{"compound": "SnNiLaN", "space_group": "P4/nmm", "method": "DFT (PBEsol)", "computed bandgap [eV]": 0.0}
{"compound": "tiemannite (mercury selenide)", "method": "DFT (LDA)", "atomic volume [Å³/atom]": 28, "measured": "volume 28.15 Å³/atom (diffraction)"}
{"compound": "ordered In0.75Ga0.25Te0.25Se0.25S0.5", "space_group": "Pm", "system": "superlattice period 1 + 1", "method": "DFT (PBEsol)", "directionally averaged hole effective mass (harmonic mean) [m_0]": 0.429}
{"compound": "PtGe2", "space_group": "Pnnm", "method": "HISS", "atomic volume [Å³/atom]": 17, "measured": "volume 17.39 Å³/atom (diffraction)"}